Computed values

At the GGA-PBE level, RbAu in #216 shows a ρ$_{calc}$ of 3.75 g/cc, an energy above the convex hull of competing phases of 113 meV per atom and a crystal binding energy relative to isolated atoms of 2.07 eV atom⁻¹. Experiment gives RbAu (CsCl type, Pm-3m) a density of 6.78 g/cm³.
At the HSEsol level, CsPbBr3 in Cmcm shows a ΔH$_f$ of -1.4 eV atom⁻¹.
At the r2SCAN+rVV10 level, HfBrCl in #12 shows a computed bandgap energy of 0.7 eV.
At the HSEsol level, SrHgO$_2$ in #194 shows a computed bandgap energy of 4.0 eV.
According to r2SCAN+U, MnVF$_6$ in #148 has a computed E$_g$ (direct) of 1.26 eV.
At the r²SCAN level, LiSiBO4 in I-4 shows a ρ$_{calc}$ of 2.77 g/cc, an energy above the convex hull of competing phases of -8 meV per atom and a crystal binding energy relative to isolated atoms of 6.17 eV atom⁻¹.
According to the Hubbard-I limit (on PBEsol, with multiplets scaled to measurement), Li2EuSiO4 in I-42m has a valence state of the f-block ion (Hubbard-I limit) of 2.
According to HSE, ordered Cd$_{0.5}$Zn$_{0.5}$V$_2$O$_4$ in #82 has a ΔH$_f$ of -2.4 eV atom⁻¹.
At the GGA-PBE level, CaGaSiH in #156 shows a ρ$_{calc}$ of 3.34 g/cc, an energy above the convex hull of competing phases of 32 meV per atom and a crystal binding energy relative to isolated atoms of 3.22 eV atom⁻¹.
At the r2SCAN+U level, Sr$_2$GdMoO$_6$ in #14 shows a max. atomic moment of 6.82 μ_B, a J$_s$ of 0.00 T and an energy advantage of parallel spin alignment over the best alternative arrangement of -3 meV per magnetic atom.
At the GGA-PBE level, CsAlS$_2$ in #122 shows a ρ$_{calc}$ of 3.19 g/cc, an energy above the convex hull of competing phases of 100 meV per atom and a crystal binding energy relative to isolated atoms of 3.82 eV atom⁻¹.
According to r2SCAN+rVV10, ordered MgTe$_{0.2}$Se$_{0.6}$S$_{0.2}$ in #1 has a total magnetic moment per atom of 0.0 μ_B/atom.